{"formula": "Zr2SSe3", "sg": "P3m1", "xc": "PBE+D3(BJ)", "remark": "doubtful", "DOS within ~0.4 eV of E_F [states/eV per atom]": 0.275}
{"formula": "Ga₆N₅P", "sg": "P3m1, #156", "case": "(0001) biaxial strain, ε = +2%", "xc": "r2SCAN", "DOS within ~0.4 eV of E_F [states/eV per atom]": 0.034}
{"formula": "filled skutterudite Fe₄LaP₁₂", "case": "(001) plane strained biaxially by +1%, remaining dimensions unchanged", "xc": "vdW-DF2", "remark": "doubtful", "DOS within ~0.4 eV of E_F [states/eV per atom]": 0.302}
{"formula": "AsAu₆O₈P", "sg": "P23, #195", "case": "lattice fixed to that of Ag₆AsPO₈", "xc": "rSCAN", "remark": "doubtful", "DOS within ~0.4 eV of E_F [states/eV per atom]": 0.225}
{"formula": "Ta2WRu9", "sg": "P4/mmm", "case": "+1% biaxial strain in the (001) plane, other dimensions held", "xc": "PBEsol", "DOS within ~0.4 eV of E_F [states/eV per atom]": 1.040, "E_strained − E_unstrained [meV atom⁻¹]": 5.997, "average in-plane stress (tensile positive) [GPa]": 6.742}
{"formula": "CoNi", "sg": "Fd3̄m, #227", "xc": "PBEsol", "DOS within ~0.4 eV of E_F [states/eV per atom]": 1.199, "DOS spin polarization near E_F [%]": -63.95, "highest spin moment of any atom [μB]": 1.598, "relative energy E_rel (reference: R3̄m ordering) [meV atom⁻¹]": -0.282, "observed": "CoNi (alloy, Fm-3m): ordered moment 1.8 μB (for Co, neutron diffuse scattering)"}
{"formula": "Cl₆HfPb", "sg": "Pmma, #51", "xc": "LDA", "remark": "doubtful", "DOS within ~0.4 eV of E_F [states/eV per atom]": 0.275}
{"formula": "Nb₃Se₄", "sg": "P6₃/m, #176", "case": "lattice fixed to that of Nb₃Te₄", "xc": "r2SCAN", "DOS within ~0.4 eV of E_F [states/eV per atom]": 0.614, "isotropic shear modulus μ (Hill approximation) [GPa]": 16.31, "Hill-averaged Young's modulus [GPa]": 33.97, "elastic stiffness constant C11 [GPa]": 17.01, "elastic stiffness constant C12 [GPa]": 1.02, "elastic stiffness constant C13 [GPa]": 6.27}
{"formula": "Ti7CN6", "sg": "R-3m", "case": "-2.4% uniaxial strain along [1-100]", "xc": "PBEsol", "DOS within ~0.4 eV of E_F [states/eV per atom]": 0.370, "E_strained − E_unstrained [meV atom⁻¹]": 8.335, "stress along the uniaxial loading direction (positive for tension) [GPa]": -11.84}
{"formula": "FePt₃", "sg": "P4/mmm, #123", "case": "under uniaxial strain of +0.8% in the [001] direction", "xc": "PBEsol", "DOS within ~0.4 eV of E_F [states/eV per atom]": 0.954, "highest spin moment of any atom [μB]": 3.226, "E_strained − E_unstrained [meV atom⁻¹]": 0.544, "stress along the uniaxial loading direction (positive for tension) [GPa]": 1.631, "observed": "unstrained FePt3 (Cu3Au type, Pm-3m): ordered moment 3.3 μB (for Fe, atomically ordered, neutron diffraction)"}
{"formula": "IrPtNi6Si8", "sg": "Pm", "xc": "LDA", "DOS within ~0.4 eV of E_F [states/eV per atom]": 0.279}
{"formula": "Al₅V", "sg": "R3̄c, #167", "xc": "PBEsol", "DOS within ~0.4 eV of E_F [states/eV per atom]": 0.389}
{"formula": "MoO₄Se", "sg": "P2/m, #10", "case": "under 7.5 GPa", "xc": "optB88-vdW+U", "DOS within ~0.4 eV of E_F [states/eV per atom]": 0.125, "highest spin moment of any atom [μB]": 1.693}
{"formula": "La3In4Cl", "sg": "I4/mcm", "case": "-3% biaxial strain in the (100) plane", "xc": "PBEsol", "DOS within ~0.4 eV of E_F [states/eV per atom]": 0.430, "E_strained − E_unstrained [meV atom⁻¹]": 22.47, "average in-plane stress (tensile positive) [GPa]": -4.593}
{"formula": "Co2PtNiGe8", "sg": "C2/m", "case": "+1.6% biaxial strain in the (001) plane", "xc": "PBEsol", "DOS within ~0.4 eV of E_F [states/eV per atom]": 0.351, "E_strained − E_unstrained [meV atom⁻¹]": 4.043, "average in-plane stress (tensile positive) [GPa]": 2.638}
{"formula": "MoN₂Zr", "sg": "P3̄m1, #164", "case": "P3̄m1 site ordering, fraction of unlike pairs = 8%", "xc": "PBEsol", "DOS within ~0.4 eV of E_F [states/eV per atom]": 0.440, "relative energy E_rel (reference: P3m1 ordering) [meV atom⁻¹]": 18.49}
{"formula": "Si₅Sn₇", "sg": "P3m1, #156", "case": "under 1 GPa", "xc": "r2SCAN", "DOS within ~0.4 eV of E_F [states/eV per atom]": 0.157}
{"formula": "Al₆CoRhRu₄", "sg": "P4mm, #99", "xc": "PBE", "DOS within ~0.4 eV of E_F [states/eV per atom]": 0.541}
{"formula": "Cr₃CuN", "sg": "P4̄m2, #115", "case": "lattice fixed to that of Cr₃AgN", "xc": "LDA", "DOS within ~0.4 eV of E_F [states/eV per atom]": 0.845, "highest spin moment of any atom [μB]": 2.510}
{"formula": "GeMo₂Si₇W₂", "sg": "P4mm, #99", "case": "(001) biaxial strain, ε = -1.2%", "xc": "revTPSS", "DOS within ~0.4 eV of E_F [states/eV per atom]": 0.126}
{"formula": "C₆CrHf₂Ta₃", "sg": "Cm, #8", "xc": "optB88-vdW", "DOS within ~0.4 eV of E_F [states/eV per atom]": 0.288, "DOS spin polarization near E_F [%]": 0.78, "highest spin moment of any atom [μB]": 2.030}
{"formula": "N₈W₃", "sg": "Cmmm, #65", "case": "(100) biaxial strain, ε = +0.5%", "xc": "rev-vdW-DF2", "DOS within ~0.4 eV of E_F [states/eV per atom]": 0.751}
{"formula": "WMoN2", "sg": "Imm2", "xc": "PBEsol", "DOS within ~0.4 eV of E_F [states/eV per atom]": 0.544}
{"formula": "CuLiSb₆Zr₄", "sg": "I4̄2m, #121", "case": "under uniaxial strain of -3% in the [110] direction", "xc": "r2SCAN", "DOS within ~0.4 eV of E_F [states/eV per atom]": 0.496}